monoclinic LiBiI4 (space group C2/m, No. 12); MACE-MPA-0+D3(BJ) (machine-learned potential); formation energy -1.05 eV per atom
trigonal SbGa2N3 (space group P3m1, No. 156); PET-OMat-S (machine-learned potential); formation energy -0.05 eV per atom
rhombohedral InGaSb2 (space group R-3m, No. 166); r2SCAN+SOC (remark: doubtful: it includes the strain energy of another functional's geometry); formation energy 0.01 eV per atom
β-trisilicon tetranitride, starting from the P63/m structure; DFT-PBEsol; formation energy -1.26 eV per atom; vs observed: formation enthalpy -828 kJ/mol, or -1.226 eV/atom (powder, 298.15 K, fluorine combustion calorimetry)